Calculated properties

According to r2SCAN+rVV10, rhombohedral Mn6Sb2Se3 (R3m) has a max. atomic moment of 4.37 μB, a μ0M of 0.01 T, a spin polarization ratio at the Fermi energy (absolute value) of 6 % and a lowest energy among non-FM spin configurations, referenced to FM of -122 meV per magnetic atom. According to r²SCAN, rhombohedral LiHfZrN3 (R-3m) has an atomic volume of 11.3 Å^3/atom. According to HSE, Sr2CrWO6 double perovskite (I4/m) has a calculated band gap Eg of 0.00 eV. According to r²SCAN, tetragonal MgRh2Tl (P4/mmm) has a net magnetic moment μ of 0.00 Bohr magnetons per atom. At the HSE level, monoclinic HfI2Br2 (P2/c) shows a calculated band gap Eg of 3.21 eV. At the r2SCAN+U level, tetragonal Ge2VO6 (P42/mnm) shows a max. atomic moment of 0.82 μB, a μ0M of 0.00 T and a lowest energy among non-FM spin configurations, referenced to FM of -8 meV per magnetic atom. According to r2SCAN+rVV10, trigonal AgPbI3 (P-31m) has a net magnetic moment μ of 0.00 Bohr magnetons per atom. At the r²SCAN level, NiPt2Zn (P4/mmm) shows a rigidity modulus of 77.9 GPa and a Young's modulus of 208 GPa. At the r²SCAN level, hexagonal Er5Ga3 (P63/mcm) (remark: 4f moments left out) shows a max. atomic moment of 0.06 μB, a μ0M of 0.05 T and a spin polarization ratio at the Fermi energy (absolute value) of 0.0 %. At the HSE level, trigonal Tl2WO4 (P-3m1) shows a calculated minimum vertical gap between the valence and conduction bands of 4.41 eV. At the HSEsol level, rhombohedral AsP3 (R3m) shows a calculated band gap Eg of 3.21 eV. According to r²SCAN, tetragonal YNi7Al4 (P4/mmm) has an atomic volume of 12.6 Å^3/atom. At the rev-vdW-DF2 level, orthorhombic LaTe2S (Cmcm) shows an atomic volume of 28.5 Å^3/atom. According to DD-RSH-CAM with spin-orbit coupling, hexagonal CsMgCl3 (P63/mmc) has a calculated excess of the smallest direct bandgap over the fundamental bandgap at the DD-RSH-CAM level of 0.00 eV. According to r2SCAN+U, triclinic CsFeSi2O6 (P1) has an atomic volume of 16.1 Å^3/atom. According to GGA-PBE, CsBaNbSe4 (P21) has a calculated band gap Eg of 1.84 eV. At the r²SCAN level, cubic Sc2IrIn (Fm-3m) shows a calculated band gap Eg of 0.00 eV. According to r²SCAN, tetragonal Pt5SnSi (P4/mmm) has a net magnetic moment μ of 0.00 Bohr magnetons per atom. According to GGA-PBE, monoclinic RbSi2BO6 (Cc) has a formation energy per atom of -2.57 eV atom⁻¹. According to GGA-PBE, ReGa2Ge (P42/mnm) has a formation energy per atom of -0.07 eV atom⁻¹. According to r²SCAN, cubic Mg2IrAu (Fm-3m) has a net magnetic moment μ of 0.00 Bohr magnetons per atom. According to r2SCAN+rVV10, Ta2SeS3 (P-6m2) has an atomic volume of 20.2 Å^3/atom. According to r²SCAN, BaIr2In9 (P6/mmm) has a density of 8.65 g/cc, a ΔE vs. competing phases of -18 meV per atom, an atomisation energy per atom of 3.55 eV atom⁻¹ and a N(EF) of 0.16 per eV per atom. According to r2SCAN+rVV10, triclinic Ag2Hg3S4 (P-1) has a formation energy per atom of -0.17 eV atom⁻¹. When BaCeO3 (perovskite, Pnma) is measured, the formation enthalpy is -1688.6 kJ/mol (powder, 298 K, solution calorimetry). At the r²SCAN level, cubic BaCeO3 (Pm-3m) shows a formation energy per atom of -3.38 eV atom⁻¹. According to rev-vdW-DF2, ThN2Br2 (Immm) has a calculated band gap Eg of 1.01 eV. At the r²SCAN level, Cu3O4 (P21/c) shows a max. atomic moment of 0.21 μB, a μ0M of 0.12 T and a spin polarization ratio at the Fermi energy (absolute value) of 51 %. At the r²SCAN level, tetragonal Na2Cd2O3 (I41md) shows a formation energy per atom of -1.33 eV atom⁻¹. As measured, Na2CrCl4 (P21/c) has a volume of 22.69 Å³/atom (diffraction). At the r2SCAN+U level, monoclinic Na2CrCl4 (P21/c) shows an atomic volume of 22.6 Å^3/atom. As measured, MgH2 (P42/mnm) has a volume of 10.27 Å³/atom (diffraction). At the r2SCAN, at 300 K with vibrations level, alpha-MgH2 shows an equilibrium volume at room temperature (r2SCAN + phonons) of 10.47 Å^3/atom. At the HSE level, ilmenite MgSnO3 shows an atomic volume of 11.2 Å^3/atom. According to r2SCAN+U fit to orders, mean field, orthorhombic VOF (Pnma) has a MFA Curie temperature from a fit to different magnetic orderings of 424 K.